First-principles data

- β-LiAl [Fd-3m], -1% biaxial strain in the (111) plane: r2SCAN cell volume per atom 15.8 Å³ per atom
- AuK5PSb [P63mc]: PBE hole effective mass mh* harmonically averaged over directions 2.128 mₑ
- CuPt-ordered AlGaAs2: GW (G₀W₀@PBE) computed minimum direct energy gap 1.449 eV
- nickel molybdenum phosphide (NiMoP2) [P63/mmc], [0001] axis strained uniaxially by +1.2%: PBE mean strain normal to the load axis -0.382 %
- VInNAs [P3m1]: PBE cell volume per atom 18.7 Å³ per atom
- Y3LaSi6N8O6 [Cm]: PBEsol cell volume per atom 12.0 Å³ per atom
- scandium indium gallium nitride (Sc2InGa2N5) [R-3m]: LDA hole effective mass mh* harmonically averaged over directions 0.744 mₑ
- Mo2Re2SeTe7 [Pm]: optB88-vdW (remark: doubtful: it includes the strain energy of another functional's geometry) ΔEf -0.02 eV atom⁻¹
- palladium nickel silicide (PdNiSi2) [P21/m]: PET-OMat-S (machine-learned potential) bulk elastic modulus 152 GPa
- tetragonal TiPbO3 [P4mm], (110) plane strained biaxially by +2%, remaining dimensions unchanged: PBE (remark: doubtful: it relaxed to a cell whose proportions differ from the given one's by over 8%) electron effective mass m* 1.07 mₑ
- Sn5Ge5Si6 [Cm], (001) plane strained biaxially by +2.25%, remaining dimensions unchanged: PBEsol total energy per atom referenced to zero strain 10.48 meV per atom, average in-plane normal stress (+ tensile, − compressive) 2.920 GPa
- Mo3WS3Te5 [Pm], +1.6% equibiaxial strain in (001): HSE06@PBE computed minimum direct energy gap 1.300 eV
- SnSi9C2 [Cm]: PET-OMat-S (machine-learned potential) cell volume per atom 17.5 Å³ per atom
- cerium ruthenium silicide (CeRu2Si2) [I4/mmm], [100] axis strained uniaxially by -1%: PBEsol (remark: doubtful) electronic DOS in a window of about ±0.2 eV centered on the Fermi energy 1.129 states/eV per atom, spin polarization ratio near the Fermi energy 19.01 %
- CdZnGeSiO6 [R3]: MACE-MPA-0 (machine-learned potential) cell volume per atom 10.7 Å³ per atom
- w-BN [P63mc]: PBE computed minimum direct energy gap 8.224 eV; vs measured: BN (hexagonal (h-BN), P63/mmc): smallest direct gap = 6.4 eV (film, 300 K, photocurrent spectroscopy)
- Cd3S2Se [P-3m1]: PBE cell volume per atom 21.7 Å³ per atom
- Zn5S3Se2 [Cm], [001] axis strained uniaxially by +1%: PBE electron effective mass m* 0.13 mₑ
- potassium sodium chromium oxide (K3NaCr2O8) [P-3m1], at p = 6 GPa: PBEsol computed minimum direct energy gap 3.005 eV
- hafnium titanium germanide (HfTiGe2) [Cmmm], [010] axis strained uniaxially by +3%: PBE cell volume per atom 18.0 Å³ per atom
- PbSi2C3 [P3m1], at 1.5 GPa: PET-OMat-S (machine-learned potential) (remark: without LO-TO splitting) maximum zone-center phonon frequency (no LO-TO splitting) 859 1/cm
- Mn4Pb4PAs3 [Pmm2], lattice parameters set to Na4Mn4PAs3 values: PBEsol electronic DOS in a window of about ±0.4 eV centered on the Fermi energy 0.833 states/eV per atom, spin polarization ratio near the Fermi energy -3.79 %, highest spin moment of any atom 2.512 μ_B
- anatase-type SnO2, [001] axis strained uniaxially by +1%: LDA mean strain normal to the load axis -0.307 %
- Cr2CN [P-6m2], +1.2% equibiaxial strain in (10-10): PBEsol cell length c 10.44 Å, mass density 6.680 g/cm3, mean NN distance 2.009 Å, minimum distance from Cr to its nearest neighbors 1.991 Å, longest Cr–X distance (X = first-shell neighbor) 2.036 Å, perpendicular strain ε⊥ along the (10-10) normal -0.627 %
- tantalum tungsten molybdenum phosphide (Ta2WMoP4) [Pmm2], [100] axis strained uniaxially by +0.5%: SCAN electronic DOS in a window of about ±0.2 eV centered on the Fermi energy 0.429 states/eV per atom
- barium strontium zirconium oxide (BaSrZr2O6) [P4/mmm], P4/mmm ordered phase, 67% dissimilar pairs: PBE (remark: doubtful: the cells may differ in a second way, such as a distortion that only some of them made, so their differences needn't come from the stated change) mass density 5.619 g/cm3, mean NN distance 2.275 Å
- SiGe [P-3m1]: PBEsol electron effective mass m* 0.21 mₑ
- Ge2Y2O5 [P-3m1]: rev-vdW-DF2 electron effective mass m* 0.42 mₑ
- K4PBr [R-3m]: r2SCAN ΔEf -0.88 eV atom⁻¹
- cuprite Cu2O, [001] axis strained uniaxially by -1.5%: rigid-ion Morse (force field) total energy per atom referenced to zero strain -0.111 meV per atom, uniaxial stress (+ tensile, − compressive) 0.178 GPa
- LiPd2Sn intermetallic [Fm-3m]: PBEsol single-crystal elastic constant C44 62.97 GPa, VRH Poisson's ratio 0.409
- AlGa6As6Sb [Cm], at p = 4 GPa: PBEsol unit cell dimension a 13.25 Å, b lattice parameter 4.000 Å, cell length c 11.99 Å, mass density 5.340 g/cm3, mean NN distance 2.432 Å, minimum distance from Al to its nearest neighbors 2.411 Å